Computed values

With GGA-PBEsol, we obtain for trigonal InAl2BP4 in P3m1, no. 156 (+0.75% uniaxial strain along [0001]) (remark: without LO-TO splitting) a top optical phonon of 669 cm-1.

With GGA-PBEsol, we obtain for SiGe in R3m (+0.8% biaxial strain in the (0001) plane) (remark: without LO-TO splitting) a top optical phonon of 453 cm-1. Measurements on Si0.5Ge0.5 (diamond-type random alloy, Fd-3m) find a highest zone-centre phonon of 490 cm⁻¹ (film, 300 K, Raman scattering).

Calculations on Lu3LaB in Pm-3m with MACE-MPA-0 (machine-learned potential) (remark: without LO-TO splitting) yield a top optical phonon of 311 cm-1.

Calculations on CuPt-ordered Ga2PAs with GGA-PBEsol (remark: without LO-TO splitting) yield a top optical phonon of 357 cm-1.

With Stillinger-Weber (force field), we obtain for Cd6S3Se2Te in P3m1 (remark: without LO-TO splitting) a top optical phonon of 364 cm-1.

Calculations on monoclinic TiMoS4 in Pm, no. 6 with GFN1-xTB (tight binding) (remark: without LO-TO splitting) yield a top optical phonon of 368 cm-1.

With MACE-MPA-0 (machine-learned potential), we obtain for monoclinic WGeSn in C2/m, no. 12 (remark: without LO-TO splitting) a top optical phonon of 219 cm-1.

Calculations on rhombohedral thallium bismuth selenide in R-3m, no. 166 with LDA (remark: without LO-TO splitting) yield a top optical phonon of 148 cm-1.